DFT results

Cu$_3$AgBr$_4$ [Pm$\bar{3}$m, cubic] was studied in PBEsol, where its volume equals 19.6 Å³/atom.

Within PBE+SOC, LuCu$_2$Si$_2$ [I4/mmm, tetragonal] (constrained to the CaCu$_2$Si$_2$ lattice) is found to have a density of states within about 0.2 eV of the Fermi level of 0.240 states/eV per atom.

SiC [P6$_3$/mmc, hexagonal] was studied in PET-OMat-S (machine-learned potential), where its formation energy equals 0.52 eV/atom. As measured, SiC (F-43m) has a formation enthalpy of -0.379 eV per atom (give or take 0.033, at 298 K).

Within PBEsol, H-phase Ti$_2$AlN ((0001) biaxial strain, ε = -3%) is found to have a lattice constant a of 2.876 Å, a lattice constant c of 13.78 Å, a density of 4.602 g/cm³, a mean distance to the nearest neighbour of 2.230 Å, a shortest distance from N to its first shell of neighbours of 2.037 Å and a longest distance from N to its first shell of neighbours of 2.037 Å. In the lab, unstrained Ti2AlN (P63/mmc) shows a = 2.999, c = 13.65 Å. In the lab, unstrained Ti2AlN (hexagonal H phase, P63/mmc) shows a density of 4.31 g/cm³ (298 K, calculated from lattice parameters).

Within PBEsol, Ba4Te3Se [Pm-3m] is found to have a bulk modulus of 34 GPa.

ZrWSi [P3m1, trigonal] was studied in PET-OMat-S (machine-learned potential), where its volume equals 18.3 Å³/atom.

Ge$_2$C [I4$_1$/amd, tetragonal] was studied in PET-OMAD-S (machine-learned potential), where its bulk modulus equals 119 GPa.

Zr$_2$HfN$_3$ [P$\bar{3}$m1, trigonal] (constrained to the Zr$_2$TiN$_3$ lattice) was studied in PBE, where its density of states within about 0.2 eV of the Fermi level equals 0.292 states/eV per atom.

Within GFN1-xTB (tight binding), wurtzite BP [P6$_3$mc, hexagonal] ((11$\bar{2}$0) biaxial strain, ε = +1.6%) is found to have a hole mass (harmonic mean over directions) of 0.292 m_e, an energy relative to the unstrained cell of 7.655 meV/atom and a mean in-plane stress, positive in tension of 6.225 GPa.

Within PBE, Cu3Au-type Pt$_3$In ((001) biaxial strain, ε = -0.5%) is found to have a density of states within about 0.2 eV of the Fermi level of 0.732 states/eV per atom and a mean Fermi velocity of 4.010 10⁵ m/s.

rock-salt LuS was studied in PBEsol, where its bulk modulus equals 113 GPa.

c-BN ((110) biaxial strain, ε = +2%) was studied in PBEsol (remark: without LO-TO splitting), where its highest zone-center phonon equals 1038 cm-1. In the lab, unstrained BN (zinc blende (cubic), F-43m) shows a highest zone-centre phonon of 1056 cm⁻¹ (Raman scattering).